DFT results

1. NaSi3BO8 (P-1): HSEsol K_0 74 GPa; vs observed: bulk modulus = 69.8 GPa (triclinic feldspar, B ordered in T1o, single crystal, 300 K, high-pressure single-crystal X-ray diffraction)
2. Al2W3O12 (Pbcn): PET-OMAD, Reuss's bound at 300 K, on a structure that the potential relaxed and DFT didn't K_0 59 GPa
3. Be4B (P4/nmm, tetragonal): HSEsol K_0 143 GPa; vs observed: bulk modulus = 132 GPa (ceramic, contains BeO and BeB2 impurities, some porosity)
4. tongbaite (Cr3C2): HSEsol K_0 234 GPa; vs observed: bulk modulus = 319 GPa (polycrystal, ultrasonic interferometry)
5. BaMnF4 (Cmc2_1, orthorhombic): revPBE+D3 K_0 50 GPa
6. GdVO4 (I41/amd): HSE06+D3 K_0 141 GPa; vs observed: bulk modulus = 114.6 GPa (powder, ultrasonic measurements)
7. kagome metal CsTi3Bi5: PBE+D3, Reuss's bound, as under hydrostatic pressure K_0 26 GPa
8. awaruite (FeNi3): r²SCAN K_0 210 GPa
9. antifluorite Be2B (Fm-3m): optB86b-vdW K_0 147 GPa; vs observed: bulk modulus = 126 GPa (ceramic, ultrasonic velocity)
10. Bi2Ga4O9 (Pbam, orthorhombic): MS2 K_0 96 GPa; vs observed: bulk modulus = 102 GPa (synchrotron powder XRD in diamond anvil cell)
11. NbFeSb (F-43m, cubic): r²SCAN+D4 K_0 182 GPa
12. Cu: revTPSS K_0 175 GPa; vs observed: bulk modulus = 137 GPa (fcc)
13. calcite CaCO3 (R-3c, rhombohedral): BEEF-vdW, Reuss's bound, as under hydrostatic pressure K_0 68 GPa; vs observed: bulk modulus = 74.68 GPa (calcite, 298 K, adiabatic, Hill average from measured single-crystal stiffnesses, ultrasonic pulse)
14. GdPdBi (F-43m): revPBE K_0 69 GPa
15. magnesite (MgCO3) (R-3c): vdW-DF3-opt2, Reuss's bound, as under hydrostatic pressure K_0 108 GPa; vs observed: bulk modulus = 103 GPa (magnesite, powder, K0' = 4, high-pressure X-ray diffraction)
16. half-Heusler TiCoSb: HSE06+D3 K_0 183 GPa
17. RhSb3 (Im-3): HSE06+D3 K_0 116 GPa; vs observed: bulk modulus = 95 GPa (skutterudite)
18. α-Li2O: BEEF-vdW K_0 82 GPa; vs observed: bulk modulus = 90 GPa (anti-fluorite)
19. L12 ScAl3: RPBE K_0 83 GPa; vs observed: bulk modulus = 91.5 GPa (L12 ordered cubic, 298 K)
20. rhombohedral B4C: LAK K_0 231 GPa; vs observed: bulk modulus = 254 GPa (rhombohedral, 298 K)
21. V2AlC MAX phase (P63/mmc): OFR2 K_0 185 GPa; vs observed: bulk modulus = 152 GPa (sound velocities)
22. eitelite Na2Mg(CO3)2: HSE K_0 69 GPa; vs observed: bulk modulus = 68.6 GPa (single crystal, synchrotron single-crystal XRD in a diamond-anvil cell)
23. FeOCl (Pmmn, orthorhombic): rVV10, under hydrostatic pressure K_0 34 GPa; vs observed: bulk modulus = 45 GPa (FeOCl type, 6 K, XRD equation of state)
24. Mo2BC (Cmcm, orthorhombic): r²SCANh K_0 347 GPa
25. TmPO4 (I41/amd): vdW-DF-cx K_0 160 GPa; vs observed: bulk modulus = 135 GPa (zircon, high-pressure powder XRD)
26. ferrite (Fe): vdW-DF2 K_0 161 GPa; vs observed: bulk modulus = 169.8 GPa (293 K, soft iron)
27. orthoferrosilite (FeSiO3): revPBE, Reuss's bound, as under hydrostatic pressure K_0 82 GPa; vs observed: bulk modulus = 100 GPa (orthoferrosilite)
28. Cs2CuCl4 (Pnma, orthorhombic): r²SCANh K_0 14 GPa; vs observed: bulk modulus = 15 GPa
29. α-Ti2O3: HSEsol K_0 211 GPa; vs observed: bulk modulus = 206.44 GPa (α-Al2O3 type, 296 K, isothermal, Hill average of single-crystal constants, ultrasonic pulse)
30. MnV2O4 (Fd-3m, cubic): optB86b-vdW K_0 173 GPa
31. delta-AlO(OH) (Pmn2_1, orthorhombic): optB88-vdW K_0 164 GPa; vs observed: bulk modulus = 152 GPa (powder, static compression)
32. rock-salt ZrN (Fm-3m): r²SCANh K_0 272 GPa; vs observed: bulk modulus = 248 GPa